{"formula": "Bi1 C3 Ti4", "sg": "#194", "xc": "LDA", "density of states within about 0.4 eV of the Fermi level [states/eV per atom]": 0.493}
{"formula": "SrGaSi", "sg": "I41md", "case": "Na substituting for Sr, 1 in 10", "xc": "PET-OMat-S (machine-learned potential)", "substitution energy [eV]": 1.50}
{"formula": "Al1 C2 Sn1 Ti4", "sg": "#187", "xc": "PBEsol", "density of states within about 0.4 eV of the Fermi level [states/eV per atom]": 0.413}
{"formula": "1T-VS2", "sg": "P-3m1", "case": "Sn substituting for V, 1 in 9", "xc": "r²SCAN+D3(BJ)", "remark": "doubtful: it includes the strain energy of another functional's geometry", "substitution energy [eV]": 2.69}
{"formula": "Fe3 Ir8", "case": "(100)-oriented film, thickness ≈ 8 Å, indexed as {510} in the underlying cubic cell, Pt substituted for the outermost Ir", "xc": "r2SCAN", "net moment [μB per atom]": 0.98}
{"formula": "Mo2 S8 Ta1 Zr1", "sg": "#25", "case": "point defect W_Mo (site 1 of 2), site fraction 1/4", "xc": "rVV10", "substitution energy [eV]": 0.16}
{"formula": "Mg1 Y2(001) surface", "sg": "#63", "case": "5.4 Å thick film", "xc": "r²SCAN+D3(BJ)-ATM", "density of states within about 0.2 eV of the Fermi level [states/eV per atom]": 1.239}
{"formula": "Al1 C2 Mn4 Sn1", "sg": "#187", "xc": "HSE06", "remark": "not the ground state; doubtful: it includes the strain energy of another functional's geometry", "energy of formation [eV per atom]": 0.35}
{"formula": "Zn3 Zr2(100) surface", "sg": "#43", "case": "4.6 Å thick film", "xc": "r²SCAN+SOC", "density of states within about 0.2 eV of the Fermi level [states/eV per atom]": 0.855}
{"formula": "Al1 Fe2 W1", "sg": "#123", "xc": "HSE06", "density of states within about 0.2 eV of the Fermi level [states/eV per atom]": 0.440, "mean Fermi velocity [10⁵ m/s]": 4.062}
{"formula": "S4 Ta1 W1", "sg": "#59", "case": "point defect V_S^0 (next to 2 Ta and 1 W), 24 atoms/cell", "xc": "r²SCAN+SOC", "density of states within about 0.4 eV of the Fermi level [states/eV per atom]": 0.319}
{"formula": "GaAlS3", "case": "neutral S vacancy (next to 3 Al and 1 Ga) in a sheet, 20-atom cell", "xc": "HSE06", "calculated widest gap near the Fermi level [eV]": 3.009, "calculated gap between filled and empty levels [eV]": 3.009}
{"formula": "Sc2Pd5Al", "sg": "Pbam", "case": "neutral Pd vacancy (next to 2 Al, 6 Pd and 4 Sc), 32-atom cell", "xc": "PBEsol", "density of states within about 0.4 eV of the Fermi level [states/eV per atom]": 0.484}
{"formula": "Cu1 Rh1 Zn6", "sg": "#25", "case": "point defect V_Cu^0, 32-site supercell, all Δμ = 0 relative to the elemental phases", "xc": "LDA", "remark": "doubtful: it includes the strain energy of another functional's geometry", "defect formation energy [eV]": 1.29}
{"formula": "Cr1 V1", "sg": "#227", "xc": "r²SCAN+rVV10", "volume [Å³ per atom]": 12.1}
{"formula": "Ge1 Si11", "sg": "#21", "case": "point defect V_Si^0 (site 3 of 5), 24 atoms/cell", "xc": "TASK", "calculated gap between filled and empty levels [eV]": 0.000}
{"formula": "As1 Pd2 Te1", "sg": "#14", "xc": "OFR2", "calculated band gap [eV]": 0.00}
{"formula": "SiSe", "sg": "Cmc21", "case": "sheet, 1 layer", "xc": "HSE06+D3", "remark": "doubtful", "ionization potential [eV]": 5.04}
{"formula": "Nb5 Rh1 Ta4(101) surface", "sg": "#123", "case": "9.6 Å thick film", "xc": "r2SCAN", "surface energy [J/m²]": 2.70}
{"formula": "IrRh4", "sg": "R-3m", "xc": "PET-OMAD-S (machine-learned potential)", "elastic constant C44 [GPa]": 178.4, "Poisson's ratio (Hill average)": 0.230, "longitudinal speed of sound in a polycrystal [km/s]": 6.135, "transverse speed of sound in a polycrystal [km/s]": 3.634, "elastic Debye temperature [K]": 502.0}
{"formula": "Cs2 S3 Te1 Y2", "sg": "#156", "case": "point defect V_S^0 (site 1 of 3), 32-site supercell, all Δμ = 0 relative to the elemental phases", "xc": "r²SCAN+D3(BJ)-ATM", "defect formation energy [eV]": 5.45}
{"formula": "strontium zinc oxide (SrZnO2)", "sg": "#152", "case": "(10-10) slab, 16.3 Å thick film", "xc": "MS1", "electron affinity [eV]": 1.94}
{"formula": "Al8AsP3Sb4", "sg": "R-3m", "xc": "PET-MAD-S 1.6 (machine-learned potential)", "shear modulus (Hill average) [GPa]": 36.59, "Young's modulus (Hill average) [GPa]": 94.89, "elastic constant C11 [GPa]": 123.8, "elastic constant C12 [GPa]": 57.43, "elastic constant C13 [GPa]": 51.86, "elastic constant C33 [GPa]": 130.6}
{"formula": "Ge2 La1 Mn1 Pd1", "sg": "#119", "case": "point defect Pd_La^0, 25 atoms/cell", "xc": "BEEF-vdW", "density of states within about 0.4 eV of the Fermi level [states/eV per atom]": 0.564, "spin polarisation near the Fermi level [%]": 3.20, "net spin moment of the cell [μB]": 18.15, "largest spin moment on one atom [μB]": 3.553}
{"formula": "orthorhombic copper germanate", "case": "point defect Zn_Ge, site fraction 1/8", "xc": "r²SCAN+D3(BJ)", "remark": "not the ground state", "calculated widest gap near the Fermi level [eV]": 0.200, "calculated gap between filled and empty levels [eV]": 0.198, "measured": "undoped CuGeO3 (orthorhombic chain germanate, Pmma): band gap 3.5 eV (optical absorption)"}
{"formula": "Br5 Sb1 Sr4(010) surface", "sg": "#12", "case": "9.2 Å thick film", "xc": "r²SCAN+D3(BJ)-ATM+SOC", "remark": "doubtful: it includes the strain energy of another functional's geometry", "surface energy [J/m²]": 0.47}
{"formula": "Rh12CoNi3", "sg": "P4/mmm", "xc": "optB86b-vdW+SOC", "density of states within about 0.4 eV of the Fermi level [states/eV per atom]": 1.499, "largest spin moment on one atom [μB]": 1.824, "largest orbital moment on one atom, in size [μB]": 0.084}
{"formula": "Au8 Ir1", "sg": "#139", "xc": "r²SCAN+SOC", "density of states within about 0.2 eV of the Fermi level [states/eV per atom]": 0.530}
{"formula": "Ag4 C1 O6 Si1", "sg": "#6", "xc": "SevenNet-0 (machine-learned potential)", "energy of formation [eV per atom]": -1.05}
{"formula": "Co5Pd3", "sg": "Amm2", "xc": "SevenNet-0 (machine-learned potential)", "transverse speed of sound in a polycrystal [km/s]": 2.088, "elastic Debye temperature [K]": 299.4}
{"formula": "Bi5 S3 Sb1 Te6", "case": "point defect V_S^0 (site 1 of 3) in a sheet, 30 atoms/cell", "xc": "LDA", "remark": "doubtful: the cells may differ in a second way, such as a distortion that only some of them made, so their differences needn't come from the stated change", "calculated widest gap near the Fermi level [eV]": 0.604, "calculated gap between filled and empty levels [eV]": 0.604}
{"formula": "MAX-phase Ta2GaC", "case": "point defect Ir_Ta, site fraction 1/16", "xc": "r2SCAN", "density of states within about 0.4 eV of the Fermi level [states/eV per atom]": 0.339}